DFT results

## full-Heusler AlMnCo2, neutral v_Co defect, cobalt chemical potential at its upper limit
r2SCAN results
E_form: 1.7 eV

## Fe9Ta2Tm (R-3m)
r2SCAN results
theoretical density: 10.43 g/cm^3
decomposition energy (negative if stable): 5 meV/atom
total DOS at the Fermi energy: 0.48 per eV per atom

## Ti2SrO5 (Cmcm)
r2SCAN results
magnetic moment: 0.0 μB/atom

## Mn3RuAl4 (Pmma)
r2SCAN results
atomic volume: 14 Å3/atom

## ZrLu2O5 (Cmcm), start: r²SCAN
G₀W₀@r²SCAN results
G0W0-corrected r2SCAN minimum direct band gap: 6.47 eV
difference between the direct and fundamental band gaps (G0W0 from r2SCAN): 0.24 eV

## Ag2InTe3 (C2/m)
r²SCAN+rVV10 results
theoretical density: 6.09 g/cm^3
decomposition energy (negative if stable): 72 meV/atom
crystal binding energy relative to isolated atoms: 2.91 eV atom⁻¹
total DOS at the Fermi energy: 0.22 per eV per atom

## OsGe (P2_13)
the study of doping limits (r²SCAN, against HSE06's band edges) results
n-type Fermi-level pinning position below the conduction band edge: 0.79 eV
p-type doping limit above the VBM: -0.71 eV

## Mn9Co7 (Pm-3m)
r2SCAN results
magnetic moment: 1.9 μB/atom

## MoMn31N32 (I4/mmm)
r2SCAN results
ΔHf: -0.6 eV atom⁻¹

## LiSAF (LiSAF)
r²SCAN+rVV10 results
ΔHf: -3.9 eV atom⁻¹

## Bi6SbO12 (R-3), (0001) surface
r2SCAN results
remark: perhaps lowered by a distortion
E_surf: 0.4 J m-2

## tetragonal BiOBr (P4/nmm)
HSE06 results
calculated direct band gap: 3.30 eV
expt.: smallest direct gap = 3.0 eV (293 K, optical absorption)

## Ta3AlB8 (P6/mmm)
r2SCAN results
shear modulus: 165 GPa
elastic modulus (E): 411 GPa

## PtHfCa (P4/nmm)
r2SCAN results
shear modulus: 28 GPa
elastic modulus (E): 75 GPa

## RhCo3Ca6O12 (R-3)
r²SCAN+U results
shear modulus: 64 GPa
elastic modulus (E): 164 GPa

## YPt5 (P6/mmm), (30-31) surface
r2SCAN results
electron work function: 4.8 eV

## KAsSe2 (Cc), (111) surface plane
r2SCAN results
remark: may be polar
E_surf: 0.2 J m-2

## CdCs4As14 (P2_1/c)
r²SCAN+rVV10 results
particle elongation (Gibbs–Wulff construction): 1.004
flatness of the crystal's equilibrium form: 1.33
fraction of the Wulff shape covered by the predominant {hkl} family: 25 %
⟨γ⟩_Wulff: 0.24 J m-2
formation energy E_f of 5 nm NPs: -0.319 eV atom⁻¹
Wulff shape sphericity Ψ: 0.91

## Sc2AsS (R-3m), (10-14) surface plane
r2SCAN results
Ead (intact H2, r2SCAN): -0.17 eV

## rubidium tetrathiophosphate (Pnma), (010) surface plane
r²SCAN+rVV10 results
E_vac − E_VBM: 3.8 eV

## CrYGeO5 (Pbam)
HSE06 results
magnetic moment: 0.0 μB/atom

## BiKP2S6 (P2_1), (101) surface plane
r²SCAN+rVV10 results
E_surf: 0.3 J m-2

## HgGaSbTe (R3m), interstitial F
a hydrogen-like model (on r²SCAN+rVV10's band mass) results
remark: a hydrogen-like estimate
acceptor CTL w.r.t. VBM: 0.02 eV
distance of the deepest charge transition level from the closer band edge: 0.02 eV

## Zn2GeS4 (I-42m)
HSE06 results
calculated energy band gap: 3.6 eV

## Rb2SiS3 (C2/m)
r2SCAN results
calculated energy band gap: 3.3 eV

## Cs16SeF15 (Fm-3m), (111) surface plane
r2SCAN results
E_surf: 0.1 J m-2

## CuNiSb2 (P-3m1), (11-20) surface plane, spin polarization neglected
r2SCAN results
E_surf: 0.8 J m-2

## cubic SrTiO3 (Pm-3m)
r²SCAN+U+rVV10 results
atomic volume: 12 Å3/atom
expt.: volume = 11.91 Å³/atom (diffraction)

## W2TiO8 (C2/c)
HSE06 results
electron Fermi-surface complexity factor calculated with the HSE06 hybrid functional: 2
smallest principal electron effective mass (HSE06): 1.29 m0
largest principal electron effective mass (HSE06): 2.59 m0
min[E_CB2(k) − E_CB1(k)] for k near the CBM (HSE06): 0.09 eV
assured Nv*K* for electrons (HSE06): 1
assured electron DOS mass mde calculated with the HSE06 hybrid functional: 1.63 m0

## Ru2AlO6 (P4_2/mnm)
r2SCAN results
bulk modulus K: 253 GPa

## GeVO4 (Cmmm)
r²SCAN+U results
shear modulus: 146 GPa
elastic modulus (E): 370 GPa

## Zr4PdCd (P4/mmm), (001) surface
PBEsol results
electron work function: 4.0 eV